Calculated properties

When rocksalt-structured AlN with 4.17% of its cation sites taken by Zn and 4.17% by Ti (cell and ions relaxed to zero stress, single Al44Zn2Ti2N48 SQS cell) is calculated with r2SCAN (remark: not checked against measurements), the lattice constant a is 4.063 Å. When layered hexagonal AlN doped with 8.33 cat% Sc, held flat (on a wurtzite-phase (0001) template at -1% epitaxial strain, single quasirandom Al44Sc4N48 supercell) is calculated with PBEsol (remark: not checked against measurements), the lattice constant a is 3.119 Å and the lattice constant c is 4.464 Å. We ran r2SCAN on Sc-doped wurtzite AlN with Sc on 50% of cation sites (cell and ions relaxed to zero stress, single Al24Sc24N48 SQS cell) and found that its lattice constant a is 3.377 Å and its lattice constant c is 4.881 Å. When AlN (wurtzite), In content 25% of all cation sites, In in alternate (0001) layers only (unstrained Al36In12N48 supercell) is calculated with r2SCAN+rVV10 (remark: not checked against measurements), the lattice constant a is 3.205 Å and the lattice constant c is 5.193 Å. When Al-doped rutile TiO2 with 1 Al replacing Ti and 1 interstitial H per 8 formula units (lowest-energy ordering identified, epitaxial (110) film strained biaxially by -2%, P1, parent rutile axes with a ≤ b) is calculated with r2SCAN+rVV10 (remark: not checked against measurements), the lattice constant a is 4.486 Å, the lattice constant b is 4.639 Å, the lattice constant c is 2.884 Å, the volume per formula unit is 29.97 Å³ and the largest deviation of a cell angle from 90° is 2.6 degrees. We ran PBEsol on wurtzite AlN with Lu on 16.7% of the cation sites ((0001) film at -1% biaxial strain, one quasi-random Al40Lu8N48 cell) (remark: not checked against measurements) and found that its lattice constant a is 3.182 Å and its lattice constant c is 5.093 Å. We ran LDA on rutile TiO2 codoped with 4 Ga_Ti and 4 Ta_Ti per 8 f.u. (stress-free P-421m cell, most stable ordering found, in the frame of the ideal rutile cell with a ≤ b) (remark: not checked against measurements) and found that its lattice constant a is 4.601 Å, its lattice constant b is 4.601 Å, its lattice constant c is 3.011 Å and its volume per formula unit is 31.87 Å³. We ran LDA on polar orthorhombic (Pca21) HfO2 with Sc on 6.25% of the cation sites and F on 3.12% of the anion sites (cell and ions relaxed to zero stress, single Hf30Sc2O62F2 SQS cell) (remark: not checked against measurements) and found that its lattice constant a is 5.179 Å, its lattice constant b is 4.976 Å and its lattice constant c is 5.003 Å. We ran PBEsol on perovskite-type SrTiO3 ((001) film coherently strained to CaRuO3, space group I4cm, pseudocubic axes with a ≤ b) (remark: not checked against measurements) and found that its lattice constant a is 3.808 Å, its lattice constant b is 3.808 Å, its lattice constant c is 3.989 Å, its volume per formula unit is 57.86 Å³ and its mean bond angle at the anions that join octahedra is 168.7 degrees. We ran r2SCAN on YCuPb [P6_3mc] and found that its lattice constant a is 4.578 Å and its lattice constant c is 7.404 Å. In experiments on it, a = 4.559, c = 7.333 Å (X-ray powder diffraction). We ran r2SCAN on layered hexagonal Ga0.75Sc0.25N doped with 2.08 cat% Lu, held flat (cell and ions relaxed to zero stress, single Ga35Sc12LuN48 SQS cell) (remark: not checked against measurements) and found that its lattice constant a is 3.430 Å and its lattice constant c is 4.597 Å. When Pca2₁ ZrO2 with 6.25% Y on cation sites, compensated by vacancies on 1.56% of O sites ((001)-oriented film at +2% biaxial strain, single Zr30Y2O63 special quasirandom structure) is calculated with r2SCAN (remark: not checked against measurements), the lattice constant a is 5.401 Å, the lattice constant b is 5.189 Å and the lattice constant c is 5.069 Å. When wurtzite Al0.75Sc0.25N with B on 8.33% of the cation sites (stress-free, one quasi-random Al32Sc12B4N48 cell) is calculated with r2SCAN+rVV10 (remark: not checked against measurements), the lattice constant a is 3.206 Å and the lattice constant c is 4.957 Å. We ran LDA on rs-Al0.75Sc0.25N with 4.17 cation% B (cell and ions relaxed to zero stress, single Al34Sc12B2N48 SQS cell) (remark: not checked against measurements) and found that its lattice constant a is 4.141 Å. When Ce-doped polar orthorhombic ZrO2 (Pca2₁) with Ce on 6.25% of cation sites ((001)-oriented film at -2% biaxial strain, single Zr30Ce2O64 special quasirandom structure) is calculated with LDA (remark: not checked against measurements), the lattice constant a is 5.124 Å, the lattice constant b is 4.942 Å and the lattice constant c is 5.136 Å. When rutile TiO2 with 2 Al for Ti and 1 O vacancy in 12 formula units (lowest arrangement found, stress-free, space group Pm, the ideal rutile cell's axes a ≤ b) is calculated with PBEsol (remark: not checked against measurements), the lattice constant a is 4.569 Å, the lattice constant b is 4.569 Å, the lattice constant c is 2.937 Å, the volume per formula unit is 30.64 Å³ and the largest deviation of a cell angle from 90° is 1.4 degrees.